First-principles data

rhombohedral HgI4Pb in R-3m, rhombohedral / r²SCAN+rVV10 / lowest optical phonon at the zone centre (negative if imaginary) 14.53 cm⁻¹
BaSrCa2Sn2 in Pmn21, +5.4% shear strain between [001] and [100] / PET-OMAD-S (machine-learned potential) / energy relative to the unstrained cell 7.533 meV/atom / shear stress 1.288 GPa
vacancy-ordered double perovskite cesium hexaiodoplatinate(IV) / HSE06@PBE / computed band gap 1.27 eV [experiment: band gap 1.3 eV (powder, experimental gap)]
S4SnV, atomically thin sheet, cell parameters taken from VSnSe4 / PBE / computed band gap 0.00 eV